Crystal  Symmetry  System  Theory  Remark  Result  lab value
ZnCdAlGa3O8  P-1  -  r2SCAN  -  mean electron mass 0.26 m_e  -
Co4N  Pm-3m  -2% uniaxial strain along [111]  PET-OMat-S (machine-learned potential)  -  volume 10 Å³/atom  -
FeCuN  P4/nmm  -  HSE06  -  calculated band gap 0.0 eV  -
Au4CuSi  P4/mmm  -  r2SCAN+SOC  -  energy of formation 0.1 eV/atom  -
Hf2Zr2Se7Te  Pm  -  rVV10  -  energy of formation -1.2 eV/atom  -
Ti3Pd5  P4/mmm  +3% biaxial strain in the (001) plane, other dimensions held  WC  -  density of states within about 0.2 eV of the Fermi level 0.701 states/eV per atom  -
Sc2O3  C2/m  -  GAM  -  volume 12 Å³/atom  Sc2O3 (Ia-3): volume = 11.89 Å³/atom (296 K, diffraction)
CuAl2AsTe2  I-4m2  -  LDA  -  bulk modulus 68 GPa  -
MgHe2TiF6  Fm-3m  -  r2SCAN  doubtful  mean electron mass 6.27 m_e  -
MgCdSi2P4  I-4  -  HSE06  -  lowest optical phonon at the zone centre (negative if imaginary) 92.54 cm⁻¹  -
D022 VAl3  -  [100]–[001] shear strain: +6.75%  r2SCAN+rVV10  -  density of states within about 0.2 eV of the Fermi level 0.216 states/eV per atom; mean Fermi velocity 2.044 10⁵ m/s  -
Ca4BiSe2I  I4/mmm  -  r2SCAN  -  lattice constant a 6.212 Å; lattice constant c 12.56 Å; density 4.481 g/cm³; mean distance to the nearest neighbour 3.074 Å; mean distance from Se to its 6 nearest neighbours 3.119 Å  -
InFeNAs  R3m  -  LDA  -  density of states within about 0.2 eV of the Fermi level 0.713 states/eV per atom; largest spin moment on one atom 1.166 μB  -
PdSe2I6  P-1  at p = 4 GPa  HSE06+D3  -  volume 31 Å³/atom  -
full-Heusler TiPd2Sn  -  -  PBEsol  -  density of states within about 0.2 eV of the Fermi level 0.618 states/eV per atom; mean Fermi velocity 3.378 10⁵ m/s  -
Be2HgZnSe4  Cm  -  EV93  -  mean electron mass 0.17 m_e  -
CaCdC2N4  R-3m  SL with (m, n) = (1, 1)  PBEsol  -  volume 14 Å³/atom  -
Tl2HgSiSe4  I-42m  +3.6% shear strain between [110] and [001]  r2SCAN  -  energy relative to the unstrained cell 0.925 meV/atom; shear stress 0.303 GPa  -
Mg2YIr2  I4/mmm  -  HSE06  -  lowest optical phonon at the zone centre (negative if imaginary) 68.72 cm⁻¹  -
MgYPd2  Fm-3m  -  PET-OMAD-S (machine-learned potential)  -  longitudinal speed of sound in a polycrystal 4.151 km/s; transverse speed of sound in a polycrystal 1.827 km/s; elastic Debye temperature 232.5 K  -
elpasolite Cs2AgBiBr6  -  -  r2SCAN  -  calculated smallest direct gap 2.689 eV  Cs2AgBiBr6 (Fm-3m): smallest direct gap = 2.5 eV (film, optical absorption)
Ca2SiAl  Cmcm  using the Ca2GaAl cell parameters  r2SCAN  -  phonon-limited resistivity at 300 K 52 μΩ cm  -
Cs2GeP2  Ibam  (100) in-plane biaxial strain of -3.6%  HSEsol+SOC  without LO-TO splitting  top optical phonon 391 cm-1  -
1T-NbSe2  P-3m1  at 4 GPa  GFN1-xTB (tight binding)  -  lowest optical phonon at the zone centre (negative if imaginary) 121.3 cm⁻¹  -
CaMgIn  I4/mmm  -  r2SCAN  -  calculated band gap 0.0 eV  -
Cr2AlB  P63/mmc  -1.6% uniaxial deformation along [11-20]  SevenNet-0 (machine-learned potential)  -  volume 11 Å³/atom  -
MgTaCu2  Fm-3m  -  r2SCAN  without LO-TO splitting  top optical phonon 302 cm-1  -
ordered Sn0.4Si0.6  Cm  -  LAK  doubtful: it includes the strain energy of another functional's geometry  energy of formation 0.2 eV/atom  -
CdMgAsO4F  C2/c  -  PBEsol+D3(BJ)  doubtful: it includes the strain energy of another functional's geometry  energy of formation -2.0 eV/atom  -
RbKSb2S4  C2  +0.8% biaxial strain in the (001) plane  HSE06  -  lowest optical phonon at the zone centre (negative if imaginary) 41.91 cm⁻¹  -
rhombohedral KNbO3  R3m  -  HSE06  -  calculated smallest direct gap 4.639 eV  -
BeCd3Te4  I-42m  -  LAK  -  calculated smallest direct gap 1.576 eV  -